Mg4Ni2PtO8 (Pmmm); r2SCAN+U; largest local moment: 1.65 Bohr magnetons; volume magnetization μ0M: 0.00 T; energy of the lowest non-ferromagnetic order relative to the ferromagnetic state: -83 meV per magnetic atom
Gd2S3 (P-4m2); GGA-PBE; magnetization M: 0.00 Bohr magnetons per atom
CsMgBr3 (caesium magnesium bromide) (P63/mmc); HSE; calculated lowest direct bandgap: 5.46 eV
Cu2MnCl6 (Pnnm); r2SCAN+rVV10; largest local moment: 4.25 Bohr magnetons; volume magnetization μ0M: 0.19 T; abs(P(EF)): 100 %; energy of the lowest non-ferromagnetic order relative to the ferromagnetic state: 7.4 meV per magnetic atom
ScFeLiS3 (R3c); r2SCAN+rVV10; calculated band gap Eg: 0.77 eV
Na(HF)2F·H2O (C2221); r2SCAN+rVV10; magnetization M: 0.00 Bohr magnetons per atom
M'-type dysprosium orthotantalate; r²SCAN; effective electron mass mn* in the direction of lowest mass: 1.26 m_e; electron effective mass in the heaviest direction: 2.60 m_e; m*_DOS,e: 3.01 m_e; CB to CB+1 separation ΔE at the CBM k-point: 0.54 eV; closest approach in energy of the next band to the lowest conduction band in the vicinity of the CBM: 0.12 eV; energy of the lowest opposite-spin conduction state above the conduction band minimum: 0.00 eV
chalcopyrite cadmium germanium diphosphide (I-42d); HSEsol; V/N: 21.9 Å³ per atom; vs expt.: volume 22.15 Å³/atom (diffraction)